Formula	Space group	System	Method	Remark	Result	observed
trigonal Ti₂Ir₃Ru₃	P3̄m1	-	vdW-DF-C09	doubtful: it includes the strain energy of another functional's geometry	formation energy -0.46 eV per atom	-
rhombohedral Sc₂CI₂	R3̄m	started as C2/m	HSE06+D3	-	theoretical smallest direct gap 1.925 eV; energy relative to the P-3m1 structure -0.07 meV/atom	-
Cs2GeClBr3	Immm	-3% biaxial strain in the (001) plane, other dimensions held	HSE06	-	mean electron effective mass 0.17 electron masses	-
tetragonal RuNi₄Al₅	P4/mmm	-0.75% uniaxial strain along [001]	r2SCAN	-	mean transverse strain 0.287 %	-
orthorhombic Fe₃PtNi₂	Pmma	-	rSCAN	-	density of states within about 0.4 eV of the Fermi level 0.589 states/eV per atom; spin polarisation near the Fermi level -53.45 %; largest spin moment on one atom 3.056 μB	-
rhombohedral HgBe₄Se₂Te₃	R3m	-	MACE-MPA-0+D3(BJ) (machine-learned potential)	-	elastic constant C44 16.88 GPa; Poisson's ratio (Hill average) 0.343; longitudinal speed of sound in a polycrystal 3.920 km/s; transverse speed of sound in a polycrystal 1.918 km/s; elastic Debye temperature 229.7 K	-
tetragonal LaPbO₂Br	I4mm	-	PBEsol	-	elastic Debye temperature 210.2 K	-
hexagonal CsRbNaAs	P6₃mc	at 4 GPa	HSE06	-	change in volume -18.96 %	-
orthorhombic FeCoSi	Pnma	at 5 GPa	r2SCAN	-	density of states within about 0.4 eV of the Fermi level 0.640 states/eV per atom; spin polarisation near the Fermi level -43.58 %; largest spin moment on one atom 2.537 μB	-
trigonal SrPbH₂O₂ClBr	P3m1	+0.8% uniaxial strain along [11-20]	CHGNet 0.3.0 (machine-learned potential)	-	volume 20.1 Å³ per atom	-
Sn₂SSe	-	ultrathin sheet	WC	-	ionization potential 4.27 eV	-
rhombohedral NbBi₆O₁₂	R3̄	-	PBEsol	-	formation energy -1.54 eV per atom	-
tetragonal TaVMoGa₄	I4̄m2	-	LDA+SOC	doubtful: the average over energy may be far from the value at the Fermi level itself, and can even change the other way	density of states within about 0.2 eV of the Fermi level 0.651 states/eV per atom	-
tetragonal HfZr₄MoSi₄	P4/m	-	LDA	-	density of states within about 0.2 eV of the Fermi level 0.496 states/eV per atom	-
triclinic As₂S₃	P1̄	+1.5% uniaxial strain along [010]	HSE06+D3	-	longest distance from S to its first shell of neighbours 2.264 Å; mean transverse strain -0.350 %	-
tetragonal Fe₂Co₂Al₃Si	P4/mmm	-	PBEsol+DMFT	-	theoretical band gap 0.00 eV	-
tetragonal SnTe₃	P4/nmm	started as P21/m	LDA	-	bulk modulus 54 GPa	-
C2H8FN4O4P	Cc	at 3 GPa	r2SCAN+D3(BJ)	without LO-TO splitting	highest zone-center phonon frequency 3651 cm⁻¹	-
tetragonal AgPd₅AlGa	I4mm	-	r2SCAN	-	density of states within about 0.2 eV of the Fermi level 0.357 states/eV per atom	-
monoclinic Li₄CrFe₃O₈	P2/m	-2.4% biaxial strain in the (001) plane	r2SCAN	-	largest spin moment on one atom 4.092 μB; energy relative to the unstrained cell 13.83 meV/atom; mean in-plane stress, positive in tension -10.24 GPa	-
tetragonal GeBr₄	I4̄2m	at 4.5 GPa	r2SCAN+D3(BJ)	-	volume 26.7 Å³ per atom	GeBr4 (P21/c) at ambient pressure: volume = 34.68 Å³/atom (93 K, diffraction)
tetragonal Sr₂CoPd₃Al₄	P4̄m2	-	MS-PBEl	-	theoretical band gap 0.00 eV	-
tetragonal CoPt₂Pd	P4/mmm	-	MACE-MPA-0 (machine-learned potential)	-	elastic constant C44 104.7 GPa; Poisson's ratio (Hill average) 0.336; longitudinal speed of sound in a polycrystal 4.615 km/s; transverse speed of sound in a polycrystal 2.295 km/s; elastic Debye temperature 314.1 K	-
cubic HfNi₄Li	F4̄3m	-	AM05	-	formation energy -0.34 eV per atom	-